Simulation summary

magnesium aluminum tin oxide MgAl₂SnO₆ (space group #164), at p = 1.5 GPa / HSE06+D3 / lattice constant a: 3.067 angstrom / unit cell dimension c: 13.43 angstrom / ρ_calc: 4.448 g cm⁻³ / mean nearest-neighbour distance: 1.867 angstrom / shortest Mg–X distance (X in the first shell): 2.081 angstrom / distance from Mg to its farthest first-shell neighbor: 2.081 angstrom
sodium manganese oxide NaMnO₂ (space group #13), +1.5% [001] uniaxial strain / GGA-PBEsol / lattice constant a: 2.833 angstrom / unit cell dimension b: 6.278 angstrom / unit cell dimension c: 5.622 angstrom / ρ_calc: 4.255 g cm⁻³ / mean nearest-neighbour distance: 2.011 angstrom / shortest Mn–X distance (X in the first shell): 1.903 angstrom; vs measured: unstrained NaMnO2 (β, Pmmn): density 4.2 g/cm³
Ho₂CN₂O₂ (space group #164), at p = 5 GPa / GGA-PBEsol / lattice constant a: 3.630 angstrom / unit cell dimension c: 8.011 angstrom / ρ_calc: 7.301 g cm⁻³ / mean nearest-neighbour distance: 1.775 angstrom / shortest N–X distance (X in the first shell): 1.229 angstrom / distance from N to its farthest first-shell neighbor: 1.229 angstrom
gold silicide Au₄Si (space group #121) / r2SCAN meta-GGA / lattice constant a: 5.707 angstrom / ρ_calc: 15.03 g cm⁻³ / mean nearest-neighbour distance: 2.494 angstrom
zircon GdVO₄, +1% [110] uniaxial strain / GGA-PBEsol / lattice constant a: 7.198 angstrom / unit cell dimension c: 6.296 angstrom / ρ_calc: 5.543 g cm⁻³ / mean nearest-neighbour distance: 1.815 angstrom / shortest O–X distance (X in the first shell): 1.711 angstrom / distance from O to its farthest first-shell neighbor: 1.711 angstrom; vs measured: unstrained GdVO4 (I41/amd): a = 7.199, c = 6.335 Å (powder), density 5.47 g/cm³ (single crystal)
V-Pt-Zn compound VPt₃Zn₂ (space group #123), under biaxial strain of -1.6% in the (001) plane / r2SCAN meta-GGA / lattice constant a: 2.741 angstrom / unit cell dimension c: 11.17 angstrom / ρ_calc: 15.18 g cm⁻³ / mean nearest-neighbour distance: 2.668 angstrom / shortest Pt–X distance (X in the first shell): 2.666 angstrom / distance from Pt to its farthest first-shell neighbor: 2.741 angstrom
beta-MgMoO₄, +4.5% [100] uniaxial strain / HSE06 hybrid DFT / lattice constant a: 10.76 angstrom / unit cell dimension b: 9.146 angstrom / unit cell dimension c: 6.978 angstrom / ρ_calc: 3.733 g cm⁻³ / mean nearest-neighbour distance: 1.803 angstrom / shortest Mo–X distance (X in the first shell): 1.727 angstrom
Ni₉GeSb₂ (space group #123), -1% [001] uniaxial strain / r2SCAN meta-GGA / lattice constant a: 3.661 angstrom / unit cell dimension c: 10.76 angstrom / ρ_calc: 9.720 g cm⁻³ / mean nearest-neighbour distance: 2.537 angstrom / shortest Sb–X distance (X in the first shell): 2.589 angstrom / distance from Sb to its farthest first-shell neighbor: 2.605 angstrom
Pd-Bi compound Pd₅Bi (space group #67), +2.25% [100] uniaxial strain / r2SCAN meta-GGA / lattice constant a: 5.860 angstrom / unit cell dimension b: 7.770 angstrom / unit cell dimension c: 8.671 angstrom / ρ_calc: 12.47 g cm⁻³ / mean nearest-neighbour distance: 2.799 angstrom / shortest Pd–X distance (X in the first shell): 2.781 angstrom
cadmium zinc bismuth antimonide CdZn₂BiSb (space group #164) / r2SCAN meta-GGA / lattice constant a: 4.361 angstrom / unit cell dimension c: 15.22 angstrom / ρ_calc: 7.605 g cm⁻³ / mean nearest-neighbour distance: 2.811 angstrom / shortest Cd–X distance (X in the first shell): 3.093 angstrom / distance from Cd to its farthest first-shell neighbor: 3.132 angstrom
La-Ni-Sn compound La₅Ni₂Sn₄ (space group #55) / GGA-PBE / lattice constant a: 7.882 angstrom / unit cell dimension b: 17.75 angstrom / unit cell dimension c: 4.216 angstrom
hafnium titanium tin sulfide Hf₂Ti₂SnS₁₀ (space group #12), at p = 2 GPa / r2SCAN+D3(BJ) / lattice constant a: 21.57 angstrom / unit cell dimension b: 3.520 angstrom / unit cell dimension c: 8.297 angstrom / ρ_calc: 4.894 g cm⁻³ / mean nearest-neighbour distance: 2.452 angstrom / shortest Sn–X distance (X in the first shell): 2.515 angstrom
Sc₄NiPt₃Cu₄Sn₄ (space group #215) / r2SCAN meta-GGA / lattice constant a: 6.436 angstrom / ρ_calc: 9.673 g cm⁻³ / mean nearest-neighbour distance: 2.754 angstrom / shortest Sc–X distance (X in the first shell): 2.759 angstrom / distance from Sc to its farthest first-shell neighbor: 3.279 angstrom
InGaAsSb (space group #156) / GGA-PBEsol / lattice constant a: 4.297 angstrom / unit cell dimension c: 7.085 angstrom / ρ_calc: 5.587 g cm⁻³ / mean nearest-neighbour distance: 2.552 angstrom
gold indium antimonide Au₂In₂Sb (space group #164), under biaxial strain of +1% in the (0001) plane / r2SCAN meta-GGA / lattice constant a: 4.505 angstrom / unit cell dimension c: 6.888 angstrom / ρ_calc: 10.23 g cm⁻³ / mean nearest-neighbour distance: 2.820 angstrom / shortest Au–X distance (X in the first shell): 2.776 angstrom
Ti-Co-Cu compound Ti₄CoCu₃ (space group #107), under biaxial strain of -0.8% in the (001) plane / r2SCAN meta-GGA / lattice constant a: 4.276 angstrom / unit cell dimension c: 12.05 angstrom / ρ_calc: 6.647 g cm⁻³ / mean nearest-neighbour distance: 2.515 angstrom / shortest Co–X distance (X in the first shell): 2.489 angstrom / distance from Co to its farthest first-shell neighbor: 3.053 angstrom